{"compound": "NbCo2", "space_group": "P63/mmc", "method": "HISS", "calculated bandgap energy [eV]": 0.00, "experiment": "NbCo2 (MgCu2 type, Fd-3m): band gap 0 eV (a metal, no gap)"}
{"compound": "Ca5Cd2", "space_group": "C2/c", "method": "MACE-MPA-0 (machine-learned potential)", "remark": "doubtful: it relaxed to a cell whose proportions differ from the given one's by over 8%", "lowest zone-center optical phonon frequency (negative if imaginary) [cm⁻¹]": 24.32}
{"compound": "cubic SrCaFePbO6", "space_group": "F-43m, No. 216", "method": "LDA+U", "calculated bandgap energy [eV]": 0.00}
{"compound": "tetragonal CoPtNi2Si4", "space_group": "I4mm, No. 107", "system": "+1.2% (001) biaxial strain", "method": "r2SCAN+rVV10+SOC", "electronic DOS in a window of about ±0.2 eV centered on the Fermi energy [states/eV per atom]": 0.293, "strain energy per atom [meV per atom]": 3.296, "average in-plane normal stress (+ tensile, − compressive) [GPa]": 3.646}
{"compound": "Hg2Cd6S7Se", "space_group": "P3m1", "method": "PBEsol", "V/N [Å^3/atom]": 25.4}
{"compound": "TiW2Al5", "space_group": "P4/mmm", "system": "+0.5% uniaxial strain along [110]", "method": "MACE-MPA-0 (machine-learned potential)", "strain energy per atom [meV per atom]": 0.293, "uniaxial stress σ (positive in tension) [GPa]": 1.249}
{"compound": "orthorhombic YTiNi", "space_group": "Pnma, No. 62", "method": "SevenNet-l3i5 (machine-learned potential)", "remark": "doubtful: it relaxed to a cell whose proportions differ from the given one's by over 8%", "Hill-averaged shear modulus GH [GPa]": 16.85, "Young's modulus (Voigt–Reuss–Hill average) [GPa]": 47.65, "VRH Poisson's ratio": 0.414, "speed of sound (longitudinal, polycrystalline) [km s⁻¹]": 4.544, "polycrystalline transverse sound velocity [km s⁻¹]": 1.739, "θD^el [K]": 218.4}
{"compound": "trigonal Sc2CuGa3", "space_group": "P3m1, No. 156", "method": "r2SCAN+D3(BJ)-ATM", "formation energy from the elements [eV atom⁻¹]": -0.65}
{"compound": "MoO3", "space_group": "Cmcm", "system": "+1.6% biaxial strain in the (100) plane", "method": "rev-vdW-DF2", "strain energy per atom [meV per atom]": 2.969, "average in-plane normal stress (+ tensile, − compressive) [GPa]": 2.713}
{"compound": "HfTi2Zn2Al2", "space_group": "C2/m", "method": "PBEsol", "formation energy from the elements [eV atom⁻¹]": -0.32}
{"compound": "rhombohedral Cr2GaN", "space_group": "R3m, No. 160", "system": "moments aligned ferromagnetically", "method": "PBEsol", "electronic DOS in a window of about ±0.4 eV centered on the Fermi energy [states/eV per atom]": 1.036, "spin polarization around the Fermi energy [%]": 8.75, "maximum spin magnetic moment on a single atom [μB]": 0.298, "experiment": "Cr2GaN (P63/mmc): ordered moment 1.56 μB (for Cr, 6 K, neutron powder diffraction)"}
{"compound": "hexagonal Y3RuSn3Ge2", "space_group": "P-62m, No. 189", "system": "uniaxial [1-100] strain of -1.5%", "method": "HSE06", "V/N [Å^3/atom]": 22.3}